Computed values

| crystal | space group | theory | remark | result | observed |
|---|---|---|---|---|---|
| BiTe | Fm-3m | r2SCAN meta-GGA | - | mean atomic volume 33.9 A^3/atom | volume = 33.85 Å³/atom (diffraction) |
| TiWGeSi3 | P4mm | HSE06 hybrid DFT | - | mean atomic volume 14.0 A^3/atom | - |
| MoInO4 | Cmmm, no. 65 | RPA@r2SCAN | - | ΔEf -1.85 eV atom⁻¹ | - |
| Hg4STe3 | Pmm2, no. 25 | MS0 | doubtful: it includes the strain energy of another functional's geometry | ΔEf -0.20 eV atom⁻¹ | - |